Q: What does PBE give for Te on the As site in tetragonal MgCdSi2As4 (space group I-4) (substitution level 1/20)?
A: The calculated widest gap near the Fermi level is 1.024 eV and the calculated gap between filled and empty levels is 0.000 eV.

Q: What does LDA give for Ge3Si3N8 (space group P-6)?
A: The calculated widest gap near the Fermi level is 2.964 eV and the calculated gap between filled and empty levels is 2.964 eV.

Task: estimate the r²SCAN+D3(BJ) result for AlB2N2P (space group Cm).
Answer: calculated widest gap near the Fermi level 0.883 eV and calculated gap between filled and empty levels 0.883 eV

Task: estimate the HSEsol result for a neutral missing O atom (next to 1 Mo) in tetragonal WMoO6 (space group P4/nmm) (simulation box of 32 atoms) (remark: doubtful: the moment doesn't fit the electron count, so bands are partly filled on this k-mesh).
Answer: calculated widest gap near the Fermi level 1.149 eV, calculated gap between filled and empty levels 0.000 eV, net spin moment of the cell 1 μB and largest spin moment on one atom 0.222 μB

Q: What does r²SCAN+D3(BJ) give for Sc substituting for Ti in TiS3 (space group P21/m) (12.5% Sc)?
A: The calculated widest gap near the Fermi level is 0.572 eV and the calculated gap between filled and empty levels is 0.000 eV.
Experiment gives undoped TiS3 (P21/m) a band gap of 1.3 eV.

Q: What does LDA give for willemite-II trisilicon tetranitride?
A: The calculated widest gap near the Fermi level is 3.914 eV and the calculated gap between filled and empty levels is 3.914 eV.
In the lab, Si3N4 (amorphous) shows a band gap of 5.0 eV (approximate value).

Q: What does HSEsol give for Ga on the Ti site in alpha-PbO2-type titanium(IV) oxide (doped with 25% gallium)?
A: The calculated widest gap near the Fermi level is 2.121 eV, the calculated gap between filled and empty levels is 1.396 eV, the net spin moment of the cell is 1 μB and the largest spin moment on one atom is 0.423 μB.
In experiments on TiO2 (Pbcn), the optical gap is 3.18 eV (nanostructure, roughly, taken as an indirect gap, at an unstated temperature, by EELS and diffuse reflectance, on a nanocrystalline powder).

Q: What does rev-vdW-DF2 give for trigonal ZrSnSe4 (space group P-3m1)?
A: The calculated widest gap near the Fermi level is 0.218 eV and the calculated gap between filled and empty levels is 0.218 eV.

Task: estimate the r²SCAN+rVV10 result for Cl on the O site (next to 2 Ga and 1 Lu) in orthorhombic LuYGa2O6 (space group Imm2) (doped with 16.7% chlorine).
Answer: calculated widest gap near the Fermi level 2.682 eV and calculated gap between filled and empty levels 0.000 eV

Q: What does HSE06@PBE give for a neutral O self-interstitial in monoclinic Ta3SbO10 (space group Pm) (simulation box of 28 atoms)?
A: The calculated widest gap near the Fermi level is 3.687 eV and the calculated gap between filled and empty levels is 3.687 eV.

Task: estimate the PBE result for P on the S site in rhombohedral Tl3SbS3 (space group R3m) (substitution level 1/12).
Answer: calculated widest gap near the Fermi level 0.941 eV and calculated gap between filled and empty levels 0.000 eV
Experiment gives undoped Tl3SbS3 (R3m) a band gap of 1.8 eV.

Q: What does PBEsol give for Hg substituting for In in a sheet of InGaSe2 (1 in 8)?
A: The calculated widest gap near the Fermi level is 1.543 eV and the calculated gap between filled and empty levels is 0.000 eV.

Q: What does PBE give for a neutral S antisite on the Se site in tetragonal Cd2SSe (space group P-4m2) (biaxial ε∥ = +3% on (001), 32 atoms/cell)?
A: The calculated widest gap near the Fermi level is 0.876 eV and the calculated gap between filled and empty levels is 0.876 eV.

Task: estimate the HSE06 result for Ti on the Zr site in monoclinic zirconium(IV) oxide (substitution level 1/8).
Answer: calculated widest gap near the Fermi level 4.628 eV and calculated gap between filled and empty levels 4.628 eV
Experiment gives undoped ZrO2 (P21/c) a band gap of 5.5 eV.

Q: What does HSE06@PBE give for As on the N site (site 3 of 6) in triclinic GaAlN2 (space group P1) (substitution level 1/12)?
A: The calculated widest gap near the Fermi level is 2.404 eV and the calculated gap between filled and empty levels is 2.404 eV.

Task: estimate the PBE+D3 result for Sb on the Si site (site 1 of 2) in rhombohedral MgZnSi2O6 (space group R3) (substitution level 1/8).
Answer: calculated widest gap near the Fermi level 2.689 eV and calculated gap between filled and empty levels 0.146 eV